How well do first-principles methods describe Mg6Cu16Si7 (Fm-3m)?

### Density
| source | value | notes |
|---|---|---|
| DFT (PBEsol) | 5.85 g/cm³ | calculated |
| r2SCAN+rVV10 | 5.86 g/cm³ | calculated |
| r2SCAN meta-GGA | 5.81 g/cm³ | calculated |
| expt. | 5.57 g/cm³ | Th6Mn23 type |

### Volume
| source | value | notes |
|---|---|---|
| r2SCAN meta-GGA | 13.4 Å³/atom | calculated |
| DFT (PBEsol) | 13.3 Å³/atom | calculated |
| r2SCAN+rVV10 | 13.28 Å³/atom | calculated |
| expt. | 13.63 Å³/atom | diffraction |